DFT results

According to r²SCAN+rVV10, La2GaTe (lanthanum gallium telluride) (space group Cmcm) has an E_form of -1.25 eV atom⁻¹.
According to r2SCAN, La5B2N6 (space group C2/m) has an E_form of -1.54 eV atom⁻¹.
At the r2SCAN level, BiOS (space group Cmce) shows an E_form of -0.83 eV atom⁻¹.
At the r2SCAN level, MgZrN2 (magnesium zirconium nitride) (space group I41/amd) shows an E_form of -1.62 eV atom⁻¹.
According to r²SCAN+rVV10, Sc2SiP (space group Cmcm) has an E_form of -1.28 eV atom⁻¹.
According to r2SCAN, BaCu2Se2 (barium copper selenide) (space group Pnma) has an E_form of -1.05 eV atom⁻¹.
At the r²SCANh level, BiIn31O48 (bismuth indium oxide) (space group R3) shows an E_form of -1.80 eV atom⁻¹.
According to r2SCAN, CuSF (space group P-1) has an E_form of -0.97 eV atom⁻¹.
According to r2SCAN, SrBiO2Cl (space group Cmcm) has an E_form of -2.23 eV atom⁻¹.
At the r2SCAN level, the Fe-Rh-Ga compound Fe2Rh2Ga (space group R-3m) shows an E_form of -0.34 eV atom⁻¹.
At the LDA level, Ta11VN12 (space group R32) shows an E_form of -1.53 eV atom⁻¹.
At the r²SCAN+U level, MgRu2O6 (magnesium ruthenium oxide) (space group P42/mnm) shows an E_form of -1.42 eV atom⁻¹.
At the r²SCAN+rVV10 level, ordered EuMg0.5Zn0.5 (space group P4/mmm) shows an E_form of -0.20 eV atom⁻¹.
At the HSEsol level, Ga16ZnPb7Te16Se16 (space group P1) shows an E_form of -0.53 eV atom⁻¹.
According to r2SCAN, Ir2InB2 (iridium indium boride) (space group I4/mmm) has an E_form of -0.24 eV atom⁻¹.
At the r²SCAN+rVV10 level, Zn2In2Se5 (zinc indium selenide) (space group R3m) shows an E_form of -0.69 eV atom⁻¹.
According to r²SCAN+rVV10, RbSbSe2 (space group P-1) has an E_form of -0.82 eV atom⁻¹.
At the r2SCAN level, LaRu4B4 (lanthanum ruthenium boride) (space group P42/n) shows an E_form of -0.53 eV atom⁻¹.
According to r2SCAN, ZrOsSi (zirconium osmium silicide) (space group P-62m) (spin-unpolarized) has an E_form of -0.90 eV atom⁻¹.
At the r2SCAN level, δ-NiIn (space group Pm-3m) shows an E_form of -0.11 eV atom⁻¹. In the lab, NiIn (P6/mmm) shows a formation enthalpy of -47.35 kJ/mol (298.15 K, experimental value quoted from Schmid).
According to r2SCAN, full-Heusler SnPd2Sc has an E_form of -0.89 eV atom⁻¹.
At the r2SCAN level, the Mg-Ag-Sn compound Mg4Ag3Sn (space group R-3m) shows an E_form of -0.17 eV atom⁻¹.
At the r²SCAN+rVV10 level, La16TiPd15Sb32 (lanthanum titanium palladium antimonide) (space group I-42m) shows an E_form of -0.99 eV atom⁻¹.
According to r²SCAN+rVV10, Pb3FeSn12Te16 (space group R3m) has an E_form of -0.28 eV atom⁻¹.
According to optB86b-vdW, SbTeSe3 (space group P21/m) has an E_form of -0.04 eV atom⁻¹.
According to r2SCAN, the Li-Pd-Pt compound LiPd6Pt (space group Fm-3m) has an E_form of -0.20 eV atom⁻¹.
At the r2SCAN level, Ti2GaN (space group P63/mmc) shows an E_form of -1.33 eV atom⁻¹.
According to r2SCAN, the Rh-Cu compound RhCu3 (space group I4/mmm) has an E_form of 0.04 eV atom⁻¹.
According to r2SCAN, NiFeGaO4 (nickel iron gallium oxide) (space group P4122) has an E_form of -1.69 eV atom⁻¹.
According to r2SCAN, Mo2PrSi2C (space group P4/mmm) has an E_form of -0.48 eV atom⁻¹.
At the r2SCAN level, Sc2GeSe (space group R-3m) shows an E_form of -1.43 eV atom⁻¹.
At the vdW-DF3-opt2 level, Sr4Te3 (strontium telluride) (space group R-3m) shows an E_form of -1.48 eV atom⁻¹.